Computed values

With HSE06, we obtain for orthorhombic ordered Zn$_{0.5}$Cd$_{0.5}$I$_{2}$ (space group P222$_{1}$) a theoretical E$_{g}$ (direct) of 3.673 eV. With r2SCAN, we obtain for BaCa3Te4 (space group Cmmm) a theoretical E$_{g}$ (direct) of 1.913 eV. With PBEsol, we obtain for trigonal Sr$_{2}$CdO$_{3}$ (space group P-3m1) a theoretical E$_{g}$ (direct) of 2.415 eV. With TASK, we obtain for orthorhombic RbBa$_{2}$TaO$_{5}$ (space group Immm) ((010) in-plane biaxial strain of -1.6%) a theoretical E$_{g}$ (direct) of 4.652 eV. Calculations on tetragonal ordered SrS$_{0.5}$Se$_{0.5}$ (space group P4/mmm) with optB86b-vdW yield a theoretical E$_{g}$ (direct) of 2.263 eV. Calculations on Cd2SnSiN4 (space group I-4) with r2SCAN yield a theoretical E$_{g}$ (direct) of 1.299 eV. With LDA, we obtain for orthorhombic IrBiTe (space group Pca2$_{1}$) a theoretical E$_{g}$ (direct) of 0.534 eV. With HSE06, we obtain for CuCNS (space group P63mc) (+0.5% biaxial strain in the (10-10) plane) a theoretical E$_{g}$ (direct) of 3.677 eV. Experimentally, CuCNS (rhombohedral beta-CuCNS, R3m) has a smallest direct gap of 3.84 eV (film, UV-vis absorption). With mBJ, we obtain for rhombohedral K$_{2}$MgC$_{2}$O$_{6}$ (space group R-3m) a theoretical E$_{g}$ (direct) of 6.612 eV. Calculations on trigonal MgCd$_{5}$S$_{2}$Te$_{4}$ (space group P3m1) with r2SCAN+D3(BJ)-ATM yield a theoretical E$_{g}$ (direct) of 0.687 eV. With DD-RSH-CAM, we obtain for AuPbAsO4 (space group P-1) a theoretical E$_{g}$ (direct) of 4.337 eV. With GLLB-SC, we obtain for B1 AlN (+3.6% shear, axes [110] and [001]) a theoretical E$_{g}$ (direct) of 7.677 eV. As measured, AlN (F-43m) has a smallest direct gap of 5.93 eV (film, spectroscopic ellipsometry). Calculations on hexagonal CaAlAsO (space group P6$_{3}$mc) with SOGGA11 yield a theoretical E$_{g}$ (direct) of 2.631 eV. Calculations on moissanite-6H (SiC) with DD-RSH-CAM yield a theoretical E$_{g}$ (direct) of 4.383 eV. In experiments on SiC (3C, F-43m), the smallest direct gap is 6.0 eV (298 K). Calculations on rhombohedral ordered Sc$_{0.5}$Al$_{0.5}$N (space group R-3m) (under 10 GPa) with GAM yield a theoretical E$_{g}$ (direct) of 2.385 eV. Calculations on ZnTe (space group P-3m1) with evGW0@PBEsol yield a theoretical E$_{g}$ (direct) of 1.840 eV. As measured, ZnTe (cubic, F-43m) has a band gap of 2.2 eV (298 K). Calculations on triclinic In$_{2}$GaAlSb$_{3}$As (space group P1) ((001) in-plane biaxial strain of +1%) with PBEsol (remark: doubtful: the gap is so narrow that the bands may be crossed or inverted) yield a theoretical E$_{g}$ (direct) of 0.036 eV. Calculations on trigonal Ba$_{3}$SrTa$_{2}$O$_{9}$ (space group P-3m1) ((0001) in-plane biaxial strain of +1%) with HSE06 yield a theoretical E$_{g}$ (direct) of 4.925 eV. Calculations on Al2BP3 (space group P3m1) (at 1.5 GPa) with HSE06 yield a theoretical E$_{g}$ (direct) of 2.171 eV. Calculations on monoclinic CsKBe$_{2}$Br$_{6}$ (space group Cm) ((100) in-plane biaxial strain of -1.5%) with GLLB-SC yield a theoretical E$_{g}$ (direct) of 8.245 eV. Calculations on tetragonal SrSO$_{4}$ (space group I4$_{1}$/amd) (at the lattice parameters of CaSO$_{4}$) with SG4 yield a theoretical E$_{g}$ (direct) of 6.534 eV. With HSE06, we obtain for tetragonal Fr$_{2}$NbSeCl$_{5}$ (space group I4mm) (uniaxial [001] strain of -1.5%) a theoretical E$_{g}$ (direct) of 2.755 eV. With TASK, we obtain for pyrochlore Lu2Ti2O7 (space group Fd-3m) (at 3 GPa) a theoretical E$_{g}$ (direct) of 3.597 eV. Calculations on cubic LiTaIrAl (space group F-43m) with LDA (VWN) yield a theoretical E$_{g}$ (direct) of 1.241 eV.